Calculated properties

[r2SCAN+rVV10] CdAl4As4Te (I-4, tetragonal): bulk modulus K = 67 GPa
[DFT-HSE06] GeSi7 (R-3m): calculated min. direct gap = 1.08 eV, calculated fundamental gap including spin–orbit effects = 1.05 eV
[r2SCANh] Sr11Ta3O18 (C2/c): maximum on-site magnetic moment = 0.29 Bohr magnetons, saturation magnetization = 0.00 T, energy of the lowest non-ferromagnetic order relative to the ferromagnetic state = -3 meV per magnetic atom
[DFT-r2SCAN] Al35BN36 (P3m1): net spin moment = 0.0 μB/atom
[DFT-r2SCAN] Ti5Ga3 (P63/mcm, hexagonal): atomic volume = 16 Å3/atom [experiment: volume 16.55 Å³/atom (diffraction)]
[r2SCAN+rVV10] monoclinic HfO2: mass density = 10.21 g/cm^3, ΔE vs. competing phases = -401 meV atom⁻¹, atomization energy per atom = 7.99 eV atom⁻¹ [experiment: density 10.3 g/cm³ (monoclinic, powder), cohesive energy 7.81 eV per atom (monoclinic, atomization enthalpy at 298 K, thermochemical cycle)]
[DFT-r2SCAN] Ni3Pt2 (R-3m, rhombohedral): bulk modulus K = 218 GPa
[r2SCAN+rVV10] Hg3Bi4Sb2 (P-1, triclinic), (001) surface: E_surf = 0.4 J/m²
[DFT-HSE06] La2Mn2O3Se2 (I4/mmm, tetragonal): calculated min. direct gap = 3.08 eV, mass density = 6.07 g/cm^3, ΔE vs. competing phases = -3 meV atom⁻¹
[HSE06, as a correction to r2SCAN+rVV10] K7AsS2 (Ibam, orthorhombic), (211) surface (remark: a learned potential puts a cut that couldn't be used 0.06 J/m² lower): HSE06 ionization potential = 2.22 eV, EA (HSE06, most stable surface) = 0.79 eV
[r2SCAN+rVV10] RbScTe2 (R-3m, rhombohedral): calculated energy gap = 1.1 eV
[r2SCAN+rVV10] Sr8Sn8HF31 (P1, triclinic): modulus of elasticity in shear = 9 GPa, E = 24 GPa
[r2SCAN+U] Ni11Mn2O13 (P-1, triclinic), neutral nickel-site vacancy, Ni-rich growth conditions: E_form = 1.2 eV
[r2SCAN+rVV10] BeF2 (C2/m, monoclinic): formation energy per atom = -3.5 eV atom⁻¹ [experiment: BeF2 (phase not stated): formation enthalpy -1027.4 kJ/mol (298 K)]
[DFT-r2SCAN] Mg2Pt6B (Fm-3m, cubic), neutral magnesium-site vacancy, Mg-rich growth conditions: E_form = 3.7 eV
[r2SCAN+D4] Al2GeS4 (P-3m1, trigonal): net spin moment = 0.0 μB/atom